(1 0 0)-oriented GeAsTe3 surface (space group P2_1/m), top layer Te, then As; r2SCAN+rVV10; work function: 5.1 eV
Ca-Ag compound CaAg2 (space group Imma), (0 1 1) surface plane, top layer CaAg, then Ag; DFT-r2SCAN; surface energy: 0.7 J/m2
aluminum selenide (space group Cc), nitrogen atom occupying a selenium lattice site, site 4a at 0.36 0.41 0.12; r2SCAN with HSE06 band edges (remark: further charges may be stable); transition level above valence band (0/-1): 0.65 eV; transition level below conduction band (0/-1): 2.24 eV
La3AgGeS7 (space group P63), (11-20) surface, ending in La over S; DFT-r2SCAN; surface energy: 0.8 J/m2
(1 1 0)-oriented K3SbSe3 surface (space group P2_13), top layer K, then Se and 2 Se; r2SCAN+rVV10; surface energy: 0.4 J/m2
YMnSi (space group P4/nmm), (103) surface, ending in Si over Y (out of YMn), Mn (out of YMn) and Si; DFT-r2SCAN; work function: 3.5 eV
beta-tin(II) pyrophosphate (space group P-1); DFT-r2SCAN; volume: 16 Å³/atom [expt.: volume = 15.01 Å³/atom (93 K, diffraction)]
hafnium germanide Hf5Ge3 (space group P6_3/mcm), neutral vacancy on the hafnium sublattice, site 4d at 1/3 2/3 0, Hf-rich; DFT-r2SCAN; unrelaxed formation energy: 2.22 eV
h-boron nitride (space group P6_3/mmc), potassium atom occupying a boron lattice site, in the growth that favours it most; r2SCAN+rVV10 with HSE06 band edges; formation energy with Fermi level at valence band top (charge +1): 6.48 eV; formation energy with Fermi level at valence band top (charge 0): 6.99 eV; formation energy with Fermi level at valence band top (charge -1): 9.37 eV; formation energy with Fermi level at valence band top (charge -2): 13.20 eV
cesium mercury fluoride CsHg2F7 (space group Cmmm); r2SCAN+rVV10; states at Fermi level with spin-orbit coupling: 0.28 per eV per atom
Nb1.5V0.5O5 (space group C2/c), chemically disordered alloy; DFT-HSE06; calculated band gap with spin-orbit coupling: 3.37 eV
Mg0.5Zn0.5Al2O4 (space group Fd-3m), chemically disordered alloy; DFT-HSE06; calculated band gap with spin-orbit coupling: 6.48 eV; calculated least direct gap: 6.48 eV; calculated gap bowing: 0.43 eV
cesium lithium mercury telluride CsLiHgTe2 (space group I-4m2), antisite lithium on the mercury sublattice; r2SCAN+rVV10 with HSE06 band edges (remark: further charges may be stable); transition level above valence band (+1/-1): 0.05 eV; transition level below conduction band (+1/-1): 1.45 eV
Sr5As4 (space group Cmce), (110) surface, ending in half a plane of Sr over Sr and As, from the bulk band edges; r2SCAN+rVV10; electron affinity: 2.2 eV
lithium tantalum oxide Li8Ta2O9 (space group P-1), hydrogen interstitial, in the growth that favours it most; r2SCAN with HSE06 band edges; formation energy with Fermi level in mid gap: 0.81 eV
Cu2AlBSe4 (space group I-4), vacancy on the boron sublattice; DFT-HSE06; transition level above valence band (-1/-2): 0.99 eV; transition level below conduction band (-1/-2): 1.65 eV; transition level above valence band (-2/-3): 1.42 eV; transition level below conduction band (-2/-3): 1.21 eV
(1 0 -1)-oriented CuTi(PO4)2 surface (space group P2_1/m), top layer 2 O, then O, from the bulk band edges; DFT-r2SCAN; ionization potential: 7.7 eV
(1 1 1)-oriented C15 GdFe2 surface, top layer Fe, then Gd; DFT-r2SCAN; work function: 3.2 eV
Y-Pd-Ga compound YPd2Ga3 (space group P6/mmm), (10-10) surface plane, top layer Pd, then 2 Ga; DFT-r2SCAN; work function: 4.4 eV
Zn2SeS (space group P3m1), nitrogen atom occupying a sulfur lattice site, in the growth that favours it most; r2SCAN with HSE06 band edges; formation energy with Fermi level at valence band top (charge +1): 3.17 eV; formation energy with Fermi level at valence band top (charge 0): 2.74 eV; formation energy with Fermi level at valence band top (charge -1): 2.87 eV
neodymium copper germanide NdCuGe2 (space group Cmcm), (0 1 0) surface plane, top layer Cu, then 2 Ge; DFT-r2SCAN; work function: 4.3 eV
β-Cu2P2O7 (space group C2/m), (110) surface, ending in O over O and Cu, from the bulk band edges; DFT-r2SCAN; electron affinity: 5.2 eV
CsNO2 (space group P3121), interstitial Li; r2SCAN with HSE06 band edges; transition level above valence band (+1/0): 2.85 eV; transition level below conduction band (+1/0): 1.44 eV
bismuth indium gallium sulfide BiIn2GaS6 (space group P2_1/m), magnesium atom occupying an indium lattice site, site 2e at 0.24 0.25 0.78; r2SCAN+rVV10 with HSE06 band edges (remark: further charges may be stable); unpaired electrons (charge 0): 1; unpaired electrons (charge -1): 0.00
2H-tungsten disulfide, niobium-nitrogen pair (Nb_W–N_S); DFT-HSE06; net spin moment (charge 0): 0 μB; net spin moment (charge -1): 1 μB; net spin moment (charge -2): 0 μB
(0 0 1)-oriented Ti2Ge3Si surface (space group C222_1), top layer TiGe2, then TiGeSi and, on the other side, top layer TiGeSi, then TiGe2; DFT-r2SCAN; mean surface energy: 1.74 J/m²; mean tensile surface stress averaged over directions: 2.9 N/m
Mn-Ni-Al compound MnNi2Al3 (space group P4/mmm), (1 0 0) surface plane, top layer half a layer of Al, then MnNi2; DFT-r2SCAN; work function: 4.1 eV
chalcopyrite cadmium silicon arsenide, antisite arsenic on the cadmium sublattice; r2SCAN with HSE06 band edges; transition level above valence band (+1/0): 0.87 eV; transition level below conduction band (+1/0): 0.56 eV; transition level above valence band (0/-1): 1.19 eV; transition level below conduction band (0/-1): 0.24 eV
CrB-type HfAl (space group Cmcm), (010) surface, ending in Al over Hf; DFT-r2SCAN; outer atoms move out from slab middle (Al): 0.04 Å
Sc-Ni compound ScNi5 (space group P6/mmm), (10-10) surface plane, top layer ScNi, then Ni and, on the other side, top layer Ni, then 2 Ni; DFT-r2SCAN; mean surface energy: 2.16 J/m²; mean tensile surface stress averaged over directions: 0.7 N/m
YRu2P2 (space group I4/mmm), (101) surface, ending in P over Ru; DFT-r2SCAN; tensile surface stress averaged over directions: 1.3 N/m
barium magnesium arsenide BaMg5As4 (space group P-3m1), vacancy on the magnesium sublattice, site 2d at 1/3 2/3 0.66; DFT-HSE06 (remark: further charges may be stable); transition level above valence band (+4/-2): 0.05 eV; transition level below conduction band (+4/-2): 1.33 eV